Simulation summary

MACE-MPA-0 (machine-learned potential) run on BaPt2Zn4 [I4/mmm] (remark: without LO-TO splitting) finished: highest optical phonon frequency at Γ = 192 cm-1
SG4 run on CaBiAsO6 [P312, trigonal], ε_biax = +1% in the (11-20) plane, all other strains zero finished: mean electronic dielectric constant ε_∞ = 4.268, mean long-wavelength refractive index = 2.066
r2SCAN meta-GGA run on CrTiSi3C5 [P3m1, trigonal], +0.5% biaxial strain parallel to (0001) finished: cell volume per atom = 11 Å³ per atom
vdW-DF2 run on ZrV5O3 [P31m, trigonal] finished: cell volume per atom = 12 Å³ per atom
DFT (PBEsol) run on Mg6AlGe [P4/mmm, tetragonal] finished: formation energy = -0.1 eV/atom
TASK run on CsK2AsO4 [I-42m, tetragonal] finished: electron effective mass = 0.60 m_0
r2SCAN meta-GGA run on CuO (cupric oxide) [P4_2/mmc, tetragonal], +1.5% biaxial strain parallel to (100) finished: cell volume per atom = 11 Å³ per atom; vs experiment: unstrained CuO (C2/c): volume 10.11 Å³/atom (diffraction)
r2SCAN meta-GGA run on BaSrSc2Te6 [Cm, monoclinic] finished: static dielectric constant = 16
AM05 run on GaN (gallium nitride), +1% biaxial strain parallel to (11-20) finished: E_strain = 2.497 meV atom⁻¹, average of the two in-plane principal stresses (tension taken as positive) = 3.802 GPa
r2SCAN+D3(BJ)-ATM run on AuBr3 [P-1], at 1.5 GPa finished: cell volume per atom = 28 Å³ per atom; vs experiment: AuBr3 (P21/c) at ambient pressure: volume 30.66 Å³/atom (diffraction)
DFT (PBEsol) run on MoCo3 [P6_3/mmc, hexagonal], in the MoRh3 lattice (remark: without LO-TO splitting) finished: highest optical phonon frequency at Γ = 159 cm-1
DFT (PBEsol) run on Y4NiCu3 [P4/mmm, tetragonal] finished: N(E) within ~0.2 eV of E_F = 0.690 states/eV per atom, polycrystalline shear modulus in the Voigt-Reuss-Hill approximation = 38.78 GPa, Hill-averaged Young's modulus = 100.5 GPa, elastic stiffness constant C11 = 136.0 GPa, elastic stiffness constant C12 = 54.88 GPa, elastic stiffness constant C13 = 55.69 GPa